DFT (r2SCAN) gives chalcopyrite magnesium germanium arsenide (-1.2% equibiaxial strain in (100)) a volume of 24.3 Å³/atom. DFT (PBEsol) predicts that Ge₄SnSTe₄ (R3̄m, rhombohedral) (under 1 GPa) has a volume of 24.8 Å³/atom. MACE-MPA-0 (machine-learned potential) predicts that ScTa₅ (Cm, monoclinic) (under 1 GPa) has a volume of 18.7 Å³/atom. DFT (PBEsol) gives HfSiC₂ (P6₃mc, hexagonal) a volume of 12.9 Å³/atom. DFT (r2SCAN) predicts that TiNbO₄ (C2/m, monoclinic) has a volume of 12.8 Å³/atom. r2SCAN+D3(BJ) predicts that C5H10N2O5 (C2/c) (at 0.5 GPa) has a volume of 8.3 Å³/atom. In the lab, C5H10N2O5 (C2/c) at ambient pressure shows a volume of 8.90 Å³/atom (150 K, diffraction). SevenNet-0 (machine-learned potential) predicts that TiNi₃Ge₂ (P6₃/mmc, hexagonal) ([0001] axis strained uniaxially by -0.8%) has a volume of 12.9 Å³/atom. DFT (r2SCAN) predicts that NaAu₃ZrTe₄ (P4̄2m, tetragonal) (-1.2% equibiaxial strain in (100)) has a volume of 30.3 Å³/atom. DFT (r2SCAN) gives Zr₂PtNiSi₄ (Pm, monoclinic) (-1.5% equibiaxial strain in (100)) a volume of 15.6 Å³/atom. PET-MAD-S 1.6 (machine-learned potential) gives In₅AlGa₂PAs₇ (Pm, monoclinic) (-1.5% equibiaxial strain in (100)) a volume of 25.4 Å³/atom. DFT (r2SCAN) predicts that K₂TiN₂ (P3̄m1, trigonal) has a volume of 18.5 Å³/atom. PET-OMat-S (machine-learned potential) predicts that LaFeO3 (Pm-3m) has a volume of 12.4 Å³/atom. When LaFeO3 (Pnma) is measured, the volume is 12.11 Å³/atom (diffraction). rSCAN predicts that Ge₇Si (Cm, monoclinic) ([100] axis strained uniaxially by +1.5%) has a volume of 22.8 Å³/atom. DFT (PBEsol) gives Ag₄SiGeS₆ (Cm, monoclinic) (under 6 GPa) a volume of 19.1 Å³/atom. DFT (PBEsol) predicts that A15 trivanadium silicide (Pm3̄n, cubic) ([111] axis strained uniaxially by -1.5%) has a volume of 12.5 Å³/atom. Measurements on unstrained V3Si (Pm-3n) find a volume of 13.24 Å³/atom (diffraction). hybrid DFT (HSE06) gives lead hafnate (PbHfO₃) (I4/mcm, tetragonal) a volume of 13.8 Å³/atom. In the lab, PbHfO3 (Pbam) shows a volume of 14.10 Å³/atom (100 K, diffraction).